Computed values

GeSb2O7 (Pnma, no. 62); r²SCAN+rVV10; cell volume per atom: 11.8 Å^3/atom
Eu3Hf3Sb4 (C2/m, no. 12); r2SCAN (remark: the magnetic order is undecided); magnetization M: 2.18 μ_B/atom
LiSr2LaBe2(CO3)6 (C2); r2SCAN; cell volume per atom: 11.4 Å^3/atom
ordered Hg0.5Cd0.5O (P2_1/c, no. 14); r²SCAN+rVV10; cell volume per atom: 14.4 Å^3/atom; vs experiment: Hg0.5Cd0.5O (C2/m): volume 15.04 Å³/atom (diffraction)
La2TiWS6 (P2_1/m, no. 11); r²SCAN+rVV10; highest magnetic moment on any atom: 0.61 μ_B; μ_0M_s: 0.00 T; Fermi-level spin polarization magnitude: 0.00 %; energy advantage of parallel spin alignment over the best alternative arrangement: -33 meV per magnetic atom
ScTi3N5 (P-1, no. 2); r2SCAN; ρ_calc: 4.18 g cm⁻³; energy above the lowest-energy combination of other phases: 75 meV atom⁻¹; crystal binding energy relative to isolated atoms: 6.41 eV per atom
Li2FeO3 (C2/m, no. 12); r²SCAN+U; formation enthalpy: -1.86 eV per atom
Sc2CdGa (Fm-3m, no. 225); r2SCAN; G: 38.8 GPa; Young's modulus (Y): 100 GPa
CaZnUO5 (Pmmn, no. 59); r2SCAN; calculated band gap: 1.35 eV
Rb2Au2Sn (Fdd2); HSE06; calculated band gap: 0.60 eV
Al2SiO5 (Pmmn, no. 59); HSE06; cell volume per atom: 9.3 Å^3/atom; vs experiment: Al2SiO5 (P-1): volume 9.13 Å³/atom (diffraction)
Zn2SnSbAsTe (P3m1, no. 156); r²SCAN+rVV10; ρ_calc: 5.64 g cm⁻³; energy above the lowest-energy combination of other phases: 66 meV atom⁻¹; crystal binding energy relative to isolated atoms: 2.75 eV per atom; density of states at the Fermi level: 0.13 per eV per atom
HgWI6 (P-1); r²SCAN+rVV10; cell volume per atom: 40.8 Å^3/atom
NbNiAs (Pnma, no. 62); PBEsol; G: 83 GPa; Young's modulus (Y): 220 GPa
SrBiMn2ScO3 (I4mm); r2SCAN (remark: not an altermagnet); transport spin polarization for the optimal current direction: 0.00 %; maximal altermagnetic spin-splitting energy: 0.00 eV; average AM spin splitting: 0.000 eV
SrAgAuGe (Cmcm, no. 63); r2SCAN; cell volume per atom: 23.3 Å^3/atom